DFT results

orthorhombic InS (Pnnm) by PBEsol → transverse speed of sound in a polycrystal 1.940 km/s, elastic Debye temperature 225.0 K
cubic intermetallic RhCu7 (Fm-3m), under biaxial strain of -2% in the (001) plane by GFN1-xTB (tight binding) → energy relative to the unstrained cell 2.136 meV/atom, mean in-plane stress, positive in tension -1.698 GPa
tetragonal RuNiSi (ruthenium nickel silicide) (P4/nmm) by r2SCAN → net moment 0.53 μB/atom
rhombohedral InGa6N7 (indium gallium nitride) (R3m) by r2SCAN → lattice constant a 3.232 Å, lattice constant c 55.73 Å, density 6.235 g/cm³, mean distance to the nearest neighbour 1.955 Å, shortest distance from Ga to its first shell of neighbours 1.921 Å, longest distance from Ga to its first shell of neighbours 1.973 Å
trigonal ZrTaGeSn (P3m1) by PBEsol → volume 20.5 Å³/atom
hexagonal CsSrSb (cesium strontium antimonide) (P6_3/mmc) by LDA → volume 35.9 Å³/atom
tetragonal K2NaZnF6 (potassium sodium zinc fluoride) (I4/m) by TM (remark: doubtful) → energy of formation -2.50 eV/atom
orthorhombic YGe2 (yttrium germanide) (Cmcm) by BEEF-vdW → volume 21.7 Å³/atom
monoclinic Mg2ZrMoN4 (magnesium zirconium molybdenum nitride) (P2/m) by PBEsol → density of states within about 0.2 eV of the Fermi level 0.389 states/eV per atom
cubic intermetallic TiIr2 (Fd-3m) by PET-MAD-S 1.6 (machine-learned potential) → elastic Debye temperature 354.8 K
Cs2Rb2KCuSb2 (R-3m), -2% biaxial strain in the (10-10) plane by GW (G0W0@r²SCAN) → theoretical smallest direct gap 1.806 eV
hexagonal NbMoSeTe3 (P-6m2) by LDA → density of states within about 0.4 eV of the Fermi level 0.540 states/eV per atom
tetragonal intermetallic SrPd2Pb2 (P4/nmm), at the lattice parameters of SrPd2Sn2 by HISS → theoretical band gap 0.00 eV
GeH3F2NOS (P-1), at 0.5 GPa by r²SCAN+rVV10+SOC (remark: doubtful) → mean electron mass 0.78 m_e
Pd4Ni4Si3Ge (I4mm) by r2SCAN → bulk modulus 194 GPa
rhombohedral W2Nb3C5 (tungsten niobium carbide) (R-3m) by PBEsol → volume 10.7 Å³/atom
rhombohedral K5AuAs2 (potassium gold arsenide) (R-3m) by r2SCAN → bulk modulus 21 GPa
C3H6N8 (P-1), at 2 GPa by LDA (remark: doubtful) → hole mass (harmonic mean over directions) 3.046 m_e
hexagonal Hf6Bi2P (hafnium bismuth phosphide) (P-62m), at the lattice parameters of Ti6Bi2P by LDA → density of states within about 0.2 eV of the Fermi level 0.672 states/eV per atom
tetragonal BeO (beryllium oxide) (P4_2/mnm), under biaxial strain of +1% in the (100) plane by HSE06 → theoretical band gap 9.04 eV; vs observed: unstrained BeO (P63mc): band gap = 10.6 eV
hexagonal intermetallic CrPb2 (P6_222) by AM05 → net moment 1.43 μB/atom
Sr2Ag2PSb (P-6m2), at 1 GPa by LDA → density of states within about 0.2 eV of the Fermi level 0.041 states/eV per atom
SnO (I4/m) by rev-vdW-DF2 → volume 21.8 Å³/atom; vs observed: SnO (P4/nmm): volume = 17.48 Å³/atom (diffraction)
Pd2CuSn (P4/mmm) by LDA (VWN) → density of states within about 0.2 eV of the Fermi level 0.394 states/eV per atom, mean Fermi velocity 6.781 10⁵ m/s